DFT results

Compound & Space group & System & Method & Remark & Result & expt. \\
\hline
Mo2Ga2C & P63/mmc & Ti substituting for Mo, 1 in 16 & HSE06 & doubtful & ΔE_sub -1.50 eV & - \\
CdO & Pmmn & - & HSE06 & - & calculated widest band gap in the vicinity of the Fermi level 1.262 eV; calculated HOMO-LUMO gap 1.262 eV & CdO (Fm-3m): band gap = 0.84 eV (100 K, thermoreflectance) \\